First-principles data

| crystal | space group | case | theory | remark | result | experiment |
|---|---|---|---|---|---|---|
| rhombohedral Ga₂TeSe | R3m | ε_biax = -1.5% in the (0001) plane | r²SCAN+rVV10 | - | computed smallest valence-to-conduction band gap at the same k-point 1.171 eV | GaTe0.5Se0.5 (alloy, monoclinic, C2/m): band gap = 1.8 eV (nanostructure, photoluminescence) |
| BiSbS₃ | - | isolated sheet | PBE0@PBE | - | IP 6.62 eV | - |
| monoclinic PtPdSi₂ (platinum palladium silicide) | P2₁/m | - | DFT (r2SCAN) | - | mean atomic volume 14.9 Å³/atom | - |
| InAlPSb | Pmm2 | +2% biaxial strain in the (001) plane, other dimensions held | revPBE+D3(BJ) | - | computed bandgap 0.31 eV | - |
| SnSi4C5 | R3m | +1.6% uniaxial strain along [0001], other dimensions held | DFT (PBE) | - | electron band mass 0.34 m0 | - |
| monoclinic ZnMgSi₂N₄ | Pc | P = 10 GPa | PET-MAD-S 1.6 (machine-learned potential) | - | mean atomic volume 10.0 Å³/atom | - |
| cubic Eu₃Ni₃Sb₄ (europium nickel antimonide) | I4̄3d | - | PBE+U | - | maximum spin magnetic moment on a single atom 6.700 μ_B | - |
| orthorhombic Co₂ZrWO₈ (cobalt zirconium tungsten oxide) | Amm2 | - | DFT (PBE) | not the ground state | net magnetic moment μ 0.67 μ_B/atom | - |
| B2 FeCo | - | - | MS2 | - | net magnetic moment μ 2.37 μ_B/atom | saturation moment per atom = 2.35 μB (CsCl type (B2), atomically ordered) |
| rhombohedral Sb | R3̄m | - | revTPSS | - | mean atomic volume 30.2 Å³/atom | volume = 30.14 Å³/atom (diffraction) |
| monoclinic BiBr (bismuth bromide) | C2/m | - | r²SCAN+rVV10 | - | hole effective mass (harmonic mean over directions) 0.450 m0 | - |
| GaN (gallium nitride) | - | ε_biax = +1% in the (0001) plane | DFT (PBE) | - | electron band mass 0.15 m0 | unstrained GaN (wurtzite, P63mc): electron mass = 0.2 m_e |
| rhombohedral AgHF₂ | R3̄m | - | DFT (PBE) | doubtful; without LO-TO splitting | top zone-centre optical mode 1305 cm-1 | - |
| fluorite-type LaH₂ | - | starting from the CaF2 prototype | PW91 | - | near-Fermi-level density of states (DOS, window half-width ≈ 0.2 eV) 0.328 states/eV per atom; average Fermi velocity 4.950 10⁵ m/s | - |
| NaLiNb2O6 | R3 | -1% biaxial strain in the (0001) plane | CHGNet 0.3.0 (machine-learned potential) | - | total energy per atom referenced to zero strain 1.044 meV per atom; mean in-plane stress σ_∥ (positive = tensile) -1.399 GPa | - |
| tetragonal Li₂CrF₆ (lithium chromium fluoride) | P4₂/mnm | +1% strain applied along the [001] axis | PBE+U | - | maximum spin magnetic moment on a single atom 1.973 μ_B | - |
| monoclinic MoWSeTe₃ | Pm | - | PBE+D3(BJ) | - | ΔE_f -0.22 eV per atom | - |
| tetragonal TaNbSe₈ (tantalum niobium selenide) | P422 | - | revPBE | - | mean atomic volume 23.8 Å³/atom | - |
| cubic ZrCo₂ intermetallic | Fd3̄m | - | DFT (PBEsol) | - | mass per unit volume 8.838 g/cm³; average nearest-neighbor distance 2.542 angstrom; lattice parameter a 6.799 angstrom; mean distance d_avg of the 6 nearest atoms from the Co site 2.404 angstrom | density = 8.46 g/cm³, a = 6.9 Å (C15) |
| orthorhombic SnBr₂ (tin bromide) | Pnma | constrained to the SnCl₂ lattice | rev-vdW-DF2 | - | average nearest-neighbor distance 2.914 angstrom; average distance from the Br site to the atoms in its nearest-neighbour shell 2.966 angstrom | - |
| trigonal LiInTe₂ (lithium indium telluride) | P3m1 | ε_biax = +2.25% in the (0001) plane | B3LYP | - | computed smallest valence-to-conduction band gap at the same k-point 0.856 eV | unstrained LiInTe2 (chalcopyrite, I-42d): band gap = 1.46 eV |
| monoclinic In₂ScBN₄ | C2/m | - | DFT (r2SCAN) | - | mass per unit volume 6.434 g/cm³; average nearest-neighbor distance 2.057 angstrom; lattice parameter a 10.51 angstrom; unit-cell parameter b 2.978 angstrom; cell length c 5.677 angstrom; lattice angle β of the conventional cell 97.53 degrees | - |
| rock-salt BaS | Fm-3m | +1% biaxial strain in the (001) plane | DFT (PBEsol) | doubtful | electron band mass 0.42 m0 | - |
| trigonal ZrWC (zirconium tungsten carbide) | P3m1 | - | DFT (PBE) | - | ΔE_f -0.38 eV per atom | - |
| cubic Zr₃SiO₈ | P4̄3m | constrained to the Zr₃TiO₈ lattice | GW (G0W0 from PBEsol) | - | computed smallest valence-to-conduction band gap at the same k-point 5.612 eV | - |
| trigonal MnFe₂Ni₉ intermetallic | P3̄m1 | - | DFT (PBEsol) | - | mean atomic volume 10.7 Å³/atom | - |
| Si7C | P-43m | -3% biaxial strain in the (001) plane | DFT (LDA) | - | near-Fermi-level density of states (DOS, window half-width ≈ 0.2 eV) 0.107 states/eV per atom; total energy per atom referenced to zero strain 20.35 meV per atom; mean in-plane stress σ_∥ (positive = tensile) -6.464 GPa | - |
| GeSb₂SeTe₃ | - | isolated sheet, uniaxial Δa/a_0 = -1%, with a the shortest lattice vector | hybrid DFT (HSE06) | doubtful: the k-points may have missed a band edge, or a crossing of bands | computed bandgap 0.48 eV | - |
| anatase-type ZrO2 | I41/amd | - | DFT (LDA) | - | total (electronic + ionic) dielectric constant 14.6 | ZrO2 (phase not stated): static permittivity = 24 (approximate, gate dielectric) |
| Sr2Co5Cd5 | P-6m2 | on the lattice of Sr2Pt5Cd5 | AM05 | - | computed bandgap 0.00 eV | - |
| orthorhombic S₂MoO₉ | Cmmm | - | MS2 | doubtful: it includes the strain energy of another functional's geometry | ΔE_f -0.70 eV per atom | - |
| rhombohedral Li₂BiNbO₆ (lithium bismuth niobium oxide) | R3 | ε_biax = -1.5% in the (0001) plane | DFT (PBEsol) | - | total energy per atom referenced to zero strain 3.669 meV per atom; mean in-plane stress σ_∥ (positive = tensile) -3.248 GPa | - |